DFT results

According to MACE-MPA-0+D3(BJ) (machine-learned potential), ScLiK2Cl6 [I4/m] (remark: without LO-TO splitting) has a top zone-centre optical mode of 304 1/cm.

According to WC, Nb3Rh [Pm-3n] has a density of states within about 0.4 eV of the Fermi energy of 0.924 states/eV per atom.

According to r2SCAN+SOC, a neutral arsenic-site vacancy in Cu2Ca2AsSb [P-6m2] (calculated in a cell of 24 atoms) has a density of states within about 0.4 eV of the Fermi energy of 0.184 states/eV per atom.

According to GGA-PBEsol, Mn4Co8SnPb3 [Pm-3m] has a volume of 13.4 Å3/atom.

According to revTPSS, a sheet of PoHgSe2 [C2/m] (1 monolayer) (remark: doubtful: it includes the strain energy of another functional's geometry) has a formation energy per atom of -0.06 eV atom⁻¹.

At the LDA level, Al8Pt3Ru5 [Pm-3m] (remark: doubtful: it includes the strain energy of another functional's geometry) shows an energy relative to the composition-weighted average of RuAl and PtAl in their Pm-3m forms of -131.7 meV atom⁻¹.

At the PET-OMAD-S (machine-learned potential) level, Pt3SeTe5 [P31m] shows a formation energy per atom of -0.38 eV atom⁻¹.

At the LDA level, tetragonal zinc orthotitanate (remark: doubtful: it includes the strain energy of another functional's geometry) shows a formation energy per atom of -2.44 eV atom⁻¹. Experiment gives it a formation enthalpy of -1649.8 kJ/mol, or -2.4427 eV/atom (tetragonal, 298 K).

At the r²SCAN level, the (10-10) surface plane of BiNaK2 [P63/mmc] (9.8-Å-thick slab) shows a calculated VBM–CBM gap of 0.15 eV.

According to r²SCAN, IrLi2Si3 [P63/mmc] has a lattice parameter along the a axis of 4.984 Å and a c-axis length of 7.869 Å. When it is measured, a = 5.018, c = 7.84 Å (293 K, synchrotron powder X-ray diffraction).

According to r²SCAN, a neutral magnesium-on-copper antisite (site 4 of 4) in Cu8YMg3 [Cm] (36-site supercell, all Δμ = 0 relative to the elemental phases) has a formation energy E_f of 0.50 eV.

According to HSE03, the (11-20) surface plane of Rh3Cr [P-6m2] (4.0-Å-thick slab) has a work function of 4.13 eV.

According to r²SCAN, the (010) surface of Ag2SiTe3 [P21/c] (10.9 Å film) has a surface formation energy of 0.23 J/m^2.

At the HSE level, the (10-11) surface plane of Al4Co3 [R-3m] (6.8-Å-thick slab) shows a calculated VBM–CBM gap of 0.00 eV.

According to LDA, Nb substituting for Ti (site 2 of 2) in Ti4SnPN2 [P-6m2] (1 in 16) has a density of states within about 0.4 eV of the Fermi energy of 0.532 states/eV per atom.

According to HSE, the (100) surface plane of Sn3In8 [C2/m] (15.3-Å-thick slab) has a calculated VBM–CBM gap of 0.00 eV.

At the r²SCAN level, manganese aluminum [Pm-3m] shows a density of states within about 0.4 eV of the Fermi energy of 0.508 states/eV per atom, a spin polarization near the Fermi level of -39.35 % and a maximum site-projected spin moment of 3.377 μB. In experiments on MnAl (τ, P4/mmm), the ordered moment is 1.94 μB (for Mn).

According to HISS, Mo3TaSe6Te2 [Cm] has a calculated VBM–CBM gap of 0.00 eV.

According to HSE, the (010) surface plane of In2Rb2As2O [C2/m] (6.4-Å-thick slab) has an EA of 2.95 eV.

At the r²SCAN level, IrZr3 [C2] shows a lattice parameter along the a axis of 12.20 Å, a unit-cell parameter b of 10.77 Å and a c-axis length of 5.724 Å.

According to HSE, the (100) surface plane of AgFrF5 [C2/m] (4.4-Å-thick slab) has a calculated VBM–CBM gap of 0.00 eV.

At the HSE level, the (100) surface of U2Ru2Sn [P4/mbm] (3.7 Å film) shows a density of states within about 0.2 eV of the Fermi energy of 0.754 states/eV per atom.

According to SOGGA11, a neutral antimony-on-gallium antisite (site 4 of 4) in Ga2AsSb [P1] (calculated in a cell of 32 atoms) has a calculated energy of the lowest unoccupied state relative to the highest occupied state of 0.000 eV.

At the MS1 level, Hf2SnSSe5 [Cm] shows a calculated width of the largest electronic gap close to EF of 0.299 eV and a calculated energy of the lowest unoccupied state relative to the highest occupied state of 0.299 eV.

At the GGA-PBEsol level, the (100) surface plane of ZnCd4S4Te [I-4m2] (4.1-Å-thick slab) shows an ionization energy of 5.13 eV.

At the HSE level, a neutral bromine-site vacancy in Fr2PoCl4Br2 [I4/mmm] (calculated in a cell of 36 atoms) (remark: doubtful) shows a calculated width of the largest electronic gap close to EF of 1.588 eV.

According to EAM (force field), Pt5Al [C2/m] has an incompressibility of 251 GPa.

At the mBEEF level, a sulfur atom occupying an oxygen lattice site (next to 1 Te) in Bi6TeO12 [R-3] (substitution level 1/24) (remark: doubtful: it includes the strain energy of another functional's geometry) shows a substitutional energy of 2.66 eV.

At the GGA-PBEsol level, a neutral zirconium-on-molybdenum antisite (6-fold site) in MoZrN2 [P31m] (36-site supercell, all Δμ = 0 relative to the elemental phases) shows a formation energy E_f of -2.41 eV.

According to r²SCAN, a lithium atom occupying a palladium lattice site in Ga6PdBa [P4/mmm] (substitution level 1/4) has a density of states within about 0.4 eV of the Fermi energy of 0.293 states/eV per atom.

At the GGA-PBEsol level, a neutral silicon-site vacancy (site 2 of 2) in Pt4ThLaSi4 [C2/m] (calculated in a cell of 30 atoms) shows a density of states within about 0.4 eV of the Fermi energy of 0.549 states/eV per atom.

At the GGA-PBEsol level, NbTaSc2O8 [P2] (remark: doubtful) shows a hole eff. mass (directional harmonic avg.) of 2.668 m_0.